DFT results

ordered Sc$_{0.5}$In$_{0.5}$N (R$\bar{3}$m), +2.4% biaxial strain in the (10-10) plane
functional: DFT-PBEsol
V/N: 12.3 Å^3/atom

GeSi3 (P-4m2)
functional: DFT-PBEsol
V/N: 20.6 Å^3/atom

InAlPAs (Pmm2)
functional: RPBE
V/N: 25.5 Å^3/atom

vacancy-ordered double perovskite Rb2SnCl6 (Fm-3m), at 1.5 GPa
functional: GW (G0W0 from PBE)
computed smallest direct gap: 4.847 eV
expt.: Rb2SnCl6 (Fm-3m) at ambient pressure: optical gap 4.42 eV (powder, diffuse reflectance)